{"formula": "(110)-oriented tetragonal MgZnO2 surface", "sg": "No. 123", "case": "d_slab = 17.0 Å", "xc": "HSE", "calculated lowest direct bandgap [eV]": 4.406, "lab value": "MgZnO2 (alloy, P63mc): band gap 4.5 eV (film)"}
{"formula": "trigonal Ga2AlAs3", "sg": "No. 156", "xc": "SCAN", "calculated lowest direct bandgap [eV]": 0.778}
{"formula": "La2GeBr2", "sg": "R-3m", "xc": "r²SCAN+D3(BJ)", "calculated lowest direct bandgap [eV]": 0.702}
{"formula": "(110)-oriented orthorhombic CdHgTe2 surface", "sg": "No. 26", "case": "d_slab = 11.9 Å", "xc": "r²SCAN", "calculated lowest direct bandgap [eV]": 1.089}
{"formula": "NiSO", "sg": "R3m", "case": "sheet, 1 layer", "xc": "HSE", "calculated lowest direct bandgap [eV]": 1.959}
{"formula": "(010)-oriented monoclinic Mg2CdHg2S2Te3 surface", "sg": "No. 8", "case": "d_slab = 8.7 Å", "xc": "r²SCAN", "calculated lowest direct bandgap [eV]": 2.060}
{"formula": "(001)-oriented orthorhombic CaMgSi surface", "sg": "No. 62", "case": "d_slab = 8.2 Å", "xc": "GGA-PBEsol", "calculated lowest direct bandgap [eV]": 0.208, "lab value": "bulk CaMgSi (Pnma): band gap 0.26 eV (photoemission)"}
{"formula": "(100)-oriented θ-Al2O3 surface", "case": "d_slab = 17.4 Å", "xc": "DFT-LDA", "calculated lowest direct bandgap [eV]": 4.770, "lab value": "bulk Al2O3 (α, R-3c): band gap 8.7 eV (single crystal)"}